DFT results

Task: estimate the PET-OMat-S (machine-learned potential) result for Mg5ZrPd3Zn3 (Imm2).
Answer: atomic volume 17.3 Å3/atom

Task: estimate the PET-MAD-S 1.6 (machine-learned potential) result for Ge<sub>2</sub>BiSbSe<sub>5</sub> (Cm, No. 8).
Answer: atomic volume 27.5 Å3/atom

Task: estimate the r2SCAN result for BeZn<sub>3</sub>Te<sub>4</sub> (I-42m, No. 121) ((001) biaxial strain, ε = +2%).
Answer: atomic volume 27.5 Å3/atom

Task: estimate the r2SCAN result for LiRh<sub>2</sub>NiC (P4/mmm, No. 123).
Answer: atomic volume 11.9 Å3/atom

When BaBr2 (Pnma) is measured, the volume is 33.90 Å³/atom (diffraction).
Q: What does revPBE0 give for fluorite-type BaBr2 (Fm-3m)?
A: The atomic volume is 39.7 Å3/atom.

Task: estimate the r2SCAN result for B<sub>5</sub>N<sub>3</sub>PAs (Imm2, No. 44).
Answer: atomic volume 8.3 Å3/atom

When Y2O3 (Ia-3) is measured, the volume is 14.87 Å³/atom (diffraction).
Task: estimate the PBEsol result for Y<sub>2</sub>O<sub>3</sub> (yttrium oxide) (Pbcn, No. 60).
Answer: atomic volume 13.8 Å3/atom

Q: What does HSE12s+SOC give for La<sub>6</sub>Cu<sub>3</sub>Ni (Amm2, No. 38)?
A: The atomic volume is 27.7 Å3/atom.

Task: estimate the HSE06 result for HfAu<sub>2</sub> (P6/mmm, No. 191).
Answer: atomic volume 18.4 Å3/atom

Q: What does r2SCAN give for KLa<sub>2</sub>NbO<sub>6</sub> (C2/m, No. 12)?
A: The atomic volume is 15.8 Å3/atom.

Task: estimate the r2SCAN result for Nb4Ta3TiSi4 (C2/m).
Answer: atomic volume 16.4 Å3/atom

Task: estimate the WC result for LiGeP (R3m, No. 160).
Answer: atomic volume 18.6 Å3/atom

Task: estimate the PBEsol result for n = 3 Ruddlesden–Popper Sr<sub>4</sub>Ti<sub>3</sub>O<sub>10</sub> ((110) biaxial strain, ε = -0.8%).
Answer: atomic volume 12.3 Å3/atom

Task: estimate the PET-OMAD-S (machine-learned potential) result for ordered YAs<sub>0.75</sub>Sb<sub>0.25</sub> (Cmmm, No. 65).
Answer: atomic volume 24.9 Å3/atom

Q: What does LDA give for MgGaAlSeS2Te (P1) (-0.8% biaxial strain in the (001) plane)?
A: The atomic volume is 24.1 Å3/atom.

Task: estimate the PBEsol result for NaGaSbH (P3m1).
Answer: atomic volume 21.1 Å3/atom

Task: estimate the PBEsol result for Mo<sub>2</sub>WAl (Fm-3m, No. 225).
Answer: atomic volume 15.2 Å3/atom

Q: What does vdW-DF give for PbCaO<sub>2</sub> (Pnma, No. 62) (pressure: 8 GPa)?
A: The atomic volume is 16.3 Å3/atom.

Task: estimate the r²SCAN+rVV10 result for CoPdNi<sub>2</sub> (P4/mmm, No. 123).
Answer: atomic volume 11.8 Å3/atom

Q: What does r2SCAN give for K2Li4BiAs (Pmm2)?
A: The atomic volume is 26.2 Å3/atom.

Q: What does AM05 give for ZnHfN<sub>2</sub> (R-3m, No. 166)?
A: The atomic volume is 13.5 Å3/atom.

Q: What does r2SCAN give for PdPtSn2 (Pmn21)?
A: The atomic volume is 19.5 Å3/atom.

Q: What does PET-OMat-S+D3(BJ) (machine-learned potential) give for Sr5Se4Te (I4/m)?
A: The atomic volume is 31.3 Å3/atom.

Experimentally, TeO2 (P212121) has a volume of 15.23 Å³/atom (diffraction).
Q: What does PET-OMat-S (machine-learned potential) give for gamma-tellurium dioxide (P2<sub>1</sub>2<sub>1</sub>2<sub>1</sub>, No. 19)?
A: The atomic volume is 17.0 Å3/atom.

Task: estimate the PET-OMat-S (machine-learned potential) result for ordered Ge<sub>2.5</sub>Si<sub>0.5</sub>N<sub>4</sub> (F-43m, No. 216) ((111) biaxial strain, ε = -1.5%).
Answer: atomic volume 9.7 Å3/atom

Q: What does r2SCAN give for GaAlAsSb (Pmc21)?
A: The atomic volume is 25.9 Å3/atom.

Q: What does PET-OMat-S (machine-learned potential) give for TiNi<sub>6</sub>Cd (P4/mmm, No. 123)?
A: The atomic volume is 12.3 Å3/atom.

Task: estimate the MS-PBEl result for Ga<sub>2</sub>AlB<sub>2</sub>As<sub>5</sub> (Cm, No. 8).
Answer: atomic volume 19.1 Å3/atom

Q: What does vdW-DF2 give for Ti<sub>6</sub>TaSiC<sub>4</sub> (P-6m2, No. 187)?
A: The atomic volume is 13.2 Å3/atom.

Experimentally, ZnCO3 (R-3c) at ambient pressure has a volume of 9.39 Å³/atom (diffraction).
Q: What does LDA give for smithsonite (zinc carbonate) (R-3c, No. 167) (pressure: 6 GPa)?
A: The atomic volume is 8.7 Å3/atom.

In experiments on unstrained MoB (I41/amd), the volume is 10.23 Å³/atom (diffraction).
Task: estimate the r2SCAN result for orthorhombic molybdenum monoboride ((001) biaxial strain, ε = -0.8%).
Answer: atomic volume 10.2 Å3/atom

Q: What does LDA give for NbVMn<sub>2</sub> (Fm-3m, No. 225)?
A: The atomic volume is 12.3 Å3/atom.